First-principles data

Compound & Space group & System & lab value & Theory & Remark & Result \\
\hline
W$_3$Mo$_4$ & R3m, rhombohedral & +1.5% uniaxial strain along [0001] & - & PBEsol & - & volume 15.6 Å³ per atom \\
ordered SnS$_{0.5}$Se$_{0.5}$ & Pmn2$_1$, orthorhombic & +0.5% uniaxial strain along [001] & - & vdW-DF-C09 & - & hole mass (harmonic mean over directions) 0.261 m_e \\
CrSe2 & P63/mmc & +2% biaxial strain in the (0001) plane, other dimensions held & - & r2SCAN+rVV10 & - & energy relative to the unstrained cell 9.976 meV/atom; mean in-plane stress, positive in tension 4.091 GPa \\
trigonal tellurium & - & +2.4% biaxial strain in the (0001) plane & unstrained Te (P3221): volume 33.77 Å³/atom (diffraction) & PBE+D3(BJ) & - & volume 33.0 Å³ per atom \\
iridium disulphide (IrS$_2$) & P6$_3$/mmc, hexagonal & - & IrS2 (Pnma): optical gap 0.9 eV (298 K) & HSE03 & - & computed band gap 0.00 eV \\
CsCl-type PdIn & - & -1% uniaxial strain along [001] & - & PBEsol & - & lowest optical phonon at the zone centre (negative if imaginary) 144.1 cm⁻¹ \\
ordered Mg$_{0.5}$Cd$_{0.25}$Zn$_{0.25}$Se & C2/m, monoclinic & - & - & PBEsol & doubtful & hole mass (harmonic mean over directions) 0.589 m_e \\
Al2AsSb & P3m1 & +2% uniaxial strain along [0001] & - & PBE & - & energy relative to the unstrained cell 3.674 meV/atom; uniaxial stress, positive in tension 2.191 GPa \\